Simulation summary

At the HSE06 level, Zr2Mn2Co2SnPb (P-4m2, tetragonal) ((1,1) superlattice) (remark: not the ground state; doubtful: the cells may be in different spin or electronic states, so their differences needn't come from the stated change) shows a computed bandgap energy of 0.00 eV.
According to r2SCAN+rVV10, ZrSeS (R-3m, rhombohedral) ((2,2) superlattice) has a computed bandgap energy of 0.81 eV. In the lab, ZrSeS (alloy, P-3m1) shows a band gap of 1.32 eV (optical absorption).
At the r2SCAN+D3(BJ) level, Re2S2SeTe (P3m1) shows a computed bandgap energy of 0.00 eV.
At the HSE06 level, TaAs (Pnma, orthorhombic) shows a computed bandgap energy of 0.00 eV.
According to M05, BaGaSb (P3m1) has a computed bandgap energy of 0.98 eV.
At the HSE06+D3(BJ) level, a freestanding sheet of InSb2Se (parallel-stacked bilayer, Sb on top of Sb) shows a computed bandgap energy of 0.00 eV.
At the HISS level, Mg2LaSmCu4 (P-6m2) (1 + 1 superlattice) shows a computed bandgap energy of 0.00 eV.
At the HISS level, Ca4Zn2Al (R-3m, rhombohedral) shows a computed bandgap energy of 0.00 eV.
According to LDA, Ca3Zn (P4/mmm, tetragonal) has a computed bandgap energy of 0.00 eV.
At the PBEsol level, Co2PtCu3 (Amm2, orthorhombic) shows a computed bandgap energy of 0.00 eV.
According to HSE06, Ba2Mg4Au2ZnCd (P4mm, tetragonal) ((1,1) superlattice) has a computed bandgap energy of 0.00 eV.
At the HSE06 level, HfFeZn2Ag2 (P-4m2, tetragonal) ((2,2) superlattice) shows a computed bandgap energy of 0.00 eV.
According to HISS, Cs2Al2BiAsH2 (P3m1, trigonal) ((1,1) superlattice) has a computed bandgap energy of 0.95 eV.
According to HSEsol, TiTaRuNi3 (R3m, rhombohedral) has a computed bandgap energy of 0.00 eV.
At the HSE06 level, GaBiAl2O6 (R3, rhombohedral) ((2,2) superlattice) shows a computed bandgap energy of 3.66 eV.
At the SCAN+rVV10 level, ordered SrGe0.25Si0.75 (Pmm2, orthorhombic) shows a computed bandgap energy of 0.00 eV.